DFT results

Within GGA-PBEsol, L11 NiCu (R-3m) (-2.4% uniaxial strain along [1-100]) (remark: doubtful) is found to have a density of states within about 0.2 eV of the Fermi energy of 0.836 states/eV per atom.

Within PBE+D3(BJ), BiSbSe2 (P3m1, trigonal) (fixed BiSbTe2 cell) is found to have an avg. NN distance rNN of 2.928 Å and an average Se-site bond length (first coordination sphere) of 2.994 Å.

ordered Ga0.5Al0.5P (P3m1, trigonal) was studied in PW91, where its volume per atom equals 21 Å³ per atom.

Within MS2, Ti4ZnSnN2 (P-6m2) (remark: doubtful: it includes the strain energy of another functional's geometry) is found to have a heat of formation of -1.1 eV atom⁻¹.

Within GGA-PBEsol, fluorite-type Al2Cu (Fm-3m, cubic) is found to have a heat of formation of -0.2 eV atom⁻¹. Measurements on Al2Cu (θ, I4/mcm) find a formation enthalpy of -40.2 kJ/mol.

Within r2SCAN meta-GGA, Co3Sn2 (R-3m, rhombohedral) (+3% equibiaxial strain in (0001)) is found to have a density of states within about 0.2 eV of the Fermi energy of 0.672 states/eV per atom, a degree of spin polarisation around EF of -43.44 % and a largest on-site spin moment of 1.521 μB.

Within WC, PtFe (Pm-3m) (remark: not the ground state) is found to have a magnetic moment of 1.7 μ_B/atom. In experiments on PtFe (L1_0, P4/mmm), the saturation moment per atom is 1.7 μB (approximate value, magnetometry).

A freestanding sheet of bismuth trichloride (uniaxial strain εyy = -1.6%, y in-plane and ⊥ shortest lattice vector) was studied in revPBE (remark: doubtful), where its directionally averaged hole effective mass (harmonic mean) equals 9.220 m₀.

TiGeSiO6 (P2) was studied in GLLB-SC (remark: doubtful), where its directionally averaged hole effective mass (harmonic mean) equals 3.150 m₀.

Within PBE+D3(BJ), ordered Sn0.5Ge0.5Se2 (P2/m, monoclinic) ([001] axis strained by +2%, remaining dimensions unchanged) is found to have a total energy per atom referenced to zero strain of 3.053 meV atom⁻¹ and a uniaxial stress σ (positive in tension) of 2.109 GPa.

Within r2SCAN meta-GGA, ordered GaP0.2Sb0.8 (P4/mmm, tetragonal) is found to have a computed VBM–CBM gap of 0.0 eV.

Within GGA-PBEsol, AuScGa2 (Fm-3m) is found to have a volume per atom of 17 Å³ per atom.

Within PET-OMat-S (machine-learned potential), defect chalcopyrite HgGa2Se4 (I-4) is found to have a volume per atom of 27 Å³ per atom.

ZrTaC2 (R-3m) was studied in GGA-PBEsol, where its density of states within about 0.2 eV of the Fermi energy equals 0.283 states/eV per atom and its average Fermi velocity equals 7.259 10⁵ m/s.

elpasolite Cs2LiYCl6 (Fm-3m) was studied in PBE0@PBE, where its computed Eg^dir equals 7.312 eV. Experimentally, it has a band gap of 7.5 eV (estimate from optical spectroscopy).

Within r2SCAN meta-GGA, ordered In0.25Sc0.75N (Pmm2, orthorhombic) (+2% equibiaxial strain in (001)) (remark: doubtful) is found to have a directionally averaged hole effective mass (harmonic mean) of 0.709 m₀.

Within r2SCAN+rVV10, WMoS4 (P-6m2) is found to have a computed VBM–CBM gap of 1.0 eV. In experiments on WMoS4 (alloy, P63/mmc), the band gap is 1.4 eV (photoluminescence at ambient conditions).

Within SCAN, HfSiGe2 (P-4m2) is found to have a density of states within about 0.2 eV of the Fermi energy of 0.299 states/eV per atom and an average Fermi velocity of 3.375 10⁵ m/s.

Within r2SCAN meta-GGA, copper(II) oxide (P42/mmc, tetragonal) is found to have a computed VBM–CBM gap of 0.0 eV.

Na4SnS4 (P-421c) (+1% uniaxial strain along [110]) was studied in HSE06@PBE, where its computed Eg^dir equals 3.043 eV.

Within GGA-PBEsol, HfZr2O6 (I4/mmm, tetragonal) (pressurized to 1.5 GPa) is found to have a computed Eg^dir of 3.519 eV.

Cd4HgTe5 (R3m) was studied in GGA-PBE (remark: doubtful: the gap is so narrow that the bands may be inverted), where its directionally averaged hole effective mass (harmonic mean) equals 0.076 m₀.

cubic barium tin oxide (Pm-3m, cubic) was studied in GGA-PBE, where its compression modulus equals 132 GPa. In experiments on BaSnO3 (Pm-3m), the bulk modulus is 145.8 GPa (polycrystal, 95% dense, ultrasonic pulse-echo).

Within PBE+D3(BJ), TaSnTe4 (P3m1) is found to have a heat of formation of -0.1 eV atom⁻¹.